Computed values

Compound, Space group, Case, Theory, Remark, Vacuum work function [eV], measured
AsGaSe2Te, No. 8, "two-dimensional (2D) nanosheet, 2 layers thick", rev-vdW-DF2, doubtful, 5.5, -
HfVN2, P-6m2, "(11-20) surface, 3.6 Å film", DFT-PBEsol, -, 2.8, -
VCrSe2, P-3m1, "(10-10) surface, 6.3 Å film", DFT-PBEsol, not the ground state, 4.6, -
zirconium silicon selenide (ZrSiSe), No. 129, "(100) face, 3.6 Å slab", SCAN, -, 4.7, -
(11-20) Si3C surface, No. 160, 9.9 Å slab, WC, -, 4.6, -
CrF2, P21/c, "(001) surface, 7.1 Å film", DFT-PBE, -, 4.6, -
(100) Mn2Fe3 surface, No. 12, 10.4 Å slab, DFT-PBEsol, doubtful, 4.6, -
(110) Pt2CuZn surface, No. 225, 8.5 Å slab, DFT-PBE, -, 5.1, -
(001) fcc titanium surface, -, 10.1 Å slab, DFT-PBE, -, 3.8, Ti (P63/mmc): work function = 4.3 eV (typical literature value)
(110) IrRhAl2 surface, No. 123, 6.3 Å slab, DFT-PBEsol, -, 5.0, -
η2-AlCu, C2/m, "(100) surface, 13.7 Å film", DFT-PBEsol, -, 4.0, -
(001) Ni3In2Sb2 surface, No. 12, 5.0 Å slab, DFT-r2SCAN, -, 4.3, -
ScHf3, -, "(0001)-oriented slab, ≈10 Å thick, Hf → Zr substitution at the outermost Hf sites", DFT-PBE, -, 4.1, -
(110) rock-salt tantalum carbide surface, No. 225, 11.0 Å slab, DFT-PBEsol, -, 4.2, "TaC (Fm-3m): work function = 3.7 eV (in vacuum, approximate)"
(100) ZrFePdSi2 surface, No. 119, 5.8 Å slab, PBE+rVV10L, doubtful, 4.5, -
(001) A15 tantalum surface, -, 5.9 Å slab, PBE+rVV10L, -, 3.7, "Ta (Im-3m): work function = 4.15 eV (single crystal, (001) face)"
(11-20) AuCd surface, No. 187, 10.6 Å slab, DFT-PBEsol, -, 4.4, -
(110) PbGe surface, No. 216, 9.1 Å slab, DFT-PBE, -, 4.3, -
(0001) TaGeSi surface, No. 153, 8.9 Å slab, DFT-PBEsol, -, 4.3, -
(001) ordered In0.5Ga0.5Bi surface, No. 115, 14.2 Å slab, DFT (LDA), "doubtful: the k-mesh, or the interpolation on it, may be too coarse", 4.6, -
(010) NbPt2 surface, No. 71, 9.9 Å slab, DFT-PBE, -, 4.7, -
MnAu2, I4/mmm, "(001) surface, 12.9 Å film", DFT-PBEsol, -, 4.9, -
iridium monosilicide (IrSi), No. 198, "(001) face, 9.5 Å slab", r2SCAN+rVV10, -, 4.8, IrSi (Pnma): work function = 5.08 eV (photoemission in UHV)
(001) Ag2Cd surface, No. 71, 13.5 Å slab, DFT-PBEsol, -, 4.2, -
(10-10) anti-NiAs-type rhodium monoboride surface, -, 11.6 Å slab, PBE+rVV10L, -, 4.5, -
(010) VTaNbC3 surface, No. 44, 6.6 Å slab, DFT-PBEsol, -, 3.8, -
(100) AgCuIn4 surface, No. 97, 13.5 Å slab, PBE+D3(BJ), -, 4.0, -
(11-20) Li2ZnSi3 surface, No. 156, 6.1 Å slab, DFT-PBEsol, -, 4.6, -
(010) Hf2TiCN2 surface, No. 44, 9.0 Å slab, WC, -, 2.7, -
(100) In2AlNSb2 surface, No. 119, 6.2 Å slab, DFT-PBEsol, -, 4.4, -
LuCoMnSi2, I-4m2, "(100) surface, 7.7 Å film", r2SCAN+rVV10, doubtful, 4.4, -
MoSeTe, No. 186, "two-dimensional (2D) nanosheet, 4 layers thick", DFT-r2SCAN, doubtful, 3.4, -